compound	space group	system	functional	remark	result	experiment
tetragonal CoIn2	I4/mcm, no. 140	(1 0 1) slab, 4.2 Å film	MACE-MPA-0 (machine-learned potential)	doubtful: the cells may differ in a second way, such as a distortion that only some of them made, so their differences needn't come from the stated change	surface energy 0.8 J/m²	-
orthorhombic indium titanate (In2TiO5)	Cmcm, no. 63	-	DFT-HSE06	-	lattice parameter along the a axis 3.882 angstrom; lattice constant b 10.59 angstrom; lattice parameter c 10.30 angstrom	-
hexagonal molybdenum(IV) telluride (MoTe2)	P63mc, no. 186	2D sheet, 3 layers	DFT-r2SCAN	doubtful	conduction band minimum below the vacuum level 3.9 eV	MoTe2 (P63/mmc): electron affinity 4.14 eV (film, 5.6 nm, UPS valence edge combined with the Tauc gap)
monoclinic MgAg8Sn2	C2/m, no. 12	(0 0 1) slab, 12.7 Å film	DFT-PBEsol	-	E_vac − E_F 4.3 eV	-